{"compound": "MgInAlO4", "space_group": "C2/m", "method": "r2SCAN+rVV10, with faces that a learned potential relaxed and DFT didn't", "energy of formation of a 5 nm nanocrystal based on surface slabs optimised with an ML potential instead of DFT [eV atom⁻¹]": -2.633}
{"compound": "Rb2Pt3S4", "space_group": "Fmmm", "experimental value": "volume = 25.59 Å³/atom (diffraction)", "method": "r²SCAN", "average volume per atom [A^3/atom]": 25.4}
{"compound": "SnS₂Cl₂", "space_group": "P2₁/c", "system": "(100)-oriented surface", "method": "r2SCAN+rVV10", "ionisation energy I at the semilocal level [eV]": 7.32, "semi-local DFT electron affinity (EA) [eV]": 5.42}
{"compound": "AsH₃ at a Ge dimer site on Ge(100)", "method": "PySCF (PBE-D3)", "E_b (intact molecule) [eV]": 0.640, "activation energy for hydrogen transfer [eV]": 0.349, "E_bind (dissociative adsorption) [eV]": 2.07, "energy released by dissociation (−ΔE_diss) [eV]": 1.43}
{"compound": "RbLi2Sb", "space_group": "Fm-3m", "method": "r2SCAN+rVV10", "formation energy [eV atom⁻¹]": -0.55}
{"compound": "AlSb–AlAs alloy (12% AlAs) doped with Ge to 10^19.3 cm⁻³ and grown at 800 °C at anion share 0", "method": "Our DFT code (r2SCAN)", "common logarithm of the number of holes per cubic centimeter": 19.30, "log₁₀ of the solute saturation concentration in cm⁻³": 20.18, "solute supersaturation Δμ [eV]": -0.408}
{"compound": "BiYO₂Cl₂", "space_group": "Imma", "method": "HSE", "theoretical band gap E_g [eV]": 4.90}
{"compound": "ScGaO3", "space_group": "P63cm", "method": "r²SCAN", "mass density [g/cm³]": 4.97, "energy relative to competing phases [meV per atom]": -1, "E_coh per atom [eV atom⁻¹]": 6.05}